Simulation summary

| crystal | symmetry | case | functional | remark | calculated band gap [eV] | expt. |
|---|---|---|---|---|---|---|
| ThCu$_{2}$Sb$_{2}$ | P$\bar{3}$m1 | - | HSE06 | - | 0.0 | - |
| CoPtPd6Si8 | Pm | - | LDA | - | 0.0 | - |
| CuNiO2 | R-3m | on the lattice of CuFeO2 | HSE06 | doubtful: a control may not isolate what it is meant to, or may not be quite as described | 0.0 | CuNiO2 (phase not stated): band gap = 2.4 eV (sol-gel film, grain size 115 nm) |
| CsCl-type YPd | - | - | rSCAN | - | 0.0 | - |
| NbSn2S2Se4 | P3m1 | +2.4% biaxial strain in the (0001) plane, other dimensions held | SCAN+rVV10 | - | 0.0 | - |
| Ag$_{3}$AuHg$_{2}$O$_{8}$ | P$\bar{1}$ | - | HSE06 | doubtful: two programs disagree under PBEsol | 2.0 | - |
| La$_{4}$PtO$_{8}$ | Cmmm | on the lattice of La4NiO8 | PBEsol+U | - | 1.5 | - |
| Mg$_{3}$Zn$_{3}$Se$_{4}$Te$_{2}$ | P3m1 | - | HSE06 | - | 1.7 | - |
| Pb$_{2}$ZrTiN$_{4}$ | P4mm | - | HSE06 | - | 1.1 | - |
| AgF$_{2}$H | R$\bar{3}$m | - | GW (G₀W₀@PBE) | - | 4.6 | - |
| CoRh$_{6}$Ni | I4/mmm | on the lattice of CoRh6Pt | PBEsol | - | 0.0 | - |
| U$_{3}$Si | I4/mcm | +2.4% biaxial strain in the (100) plane | HISS | - | 0.0 | unstrained U3Si (I4/mcm): band gap = 0 eV (metallic, no gap) |
| La$_{2}$O$_{3}$ | Pnma | - | PBE0 | - | 4.6 | La2O3 (P-3m1): band gap = 6.0 eV (approximate) |
| NaAg$_{3}$HfTe$_{4}$ | P$\bar{4}$3m | +2.4% uniaxial strain along [001] | PBEsol0 | - | 2.9 | - |
| Cr$_{2}$Ir | Cmcm | - | optB88-vdW | - | 0.0 | - |
| Nb$_{7}$Ru | Im$\bar{3}$m | +4.5% uniaxial strain along [001] | mBEEF | - | 0.0 | - |
| Rh$_{4}$NiPt$_{5}$ | P3m1 | - | r2SCAN | - | 0.0 | - |
| LaRuPb | P4/nmm | on the lattice of LaRuGe | PBEsol | - | 0.0 | - |
| Fe5Ru4Si3 | Imm2 | on the lattice of Fe5Co4Si3 | HISS | - | 0.0 | - |
| SrMg$_{2}$Ta$_{2}$O$_{8}$ | R3m | on the lattice of SrMg2V2O8 | PBEsol | - | 3.3 | - |
| Ba$_{4}$SiBr$_{4}$ | C2/m | - | r2SCAN | - | 0.5 | - |
| PbSiC$_{2}$ | Pmm2 | at 2 GPa | r2SCAN | - | 0.0 | - |
| Ni$_{3}$Cu$_{2}$ | R$\bar{3}$m | - | PBEsol | - | 0.0 | - |
| W$_{3}$Si$_{2}$ | P4/mbm | - | HISS+SOC | - | 0.0 | - |
| TaSi$_{2}$ | C2/m | -3% uniaxial strain along [001], other dimensions held | PBEsol | - | 0.0 | unstrained TaSi2 (P6422): band gap = 0 eV (a metal, no gap) |
| BaIrO$_{2}$ | Cmcm | +1% biaxial strain in the (010) plane | HSE06 | - | 0.0 | - |
| Ca$_{3}$Ag$_{2}$Sn$_{2}$As$_{4}$ | P$\bar{3}$m1 | on the lattice of Ca3Ag2Sn2P4 | HSE06 | - | 0.0 | - |
| MgNi2Al | Fm-3m | - | HSE06 | - | 0.0 | - |
| Li$_{2}$TaO$_{3}$ | C2/m | Imm2 order | HSE06 | - | 0.0 | - |
| AlGaO$_{3}$ | R3c | - | r2SCAN | - | 4.7 | AlGaO3 (alloy, R-3c): band gap = 6.45 eV (film, XPS energy-loss onset) |
| MgY$_{3}$Al$_{2}$ | P4/mmm | - | HSE06 | - | 0.0 | - |
| RuO$_{4}$ | C2/c | +2% biaxial strain in the (001) plane | evGW0@r2SCAN | - | 5.3 | - |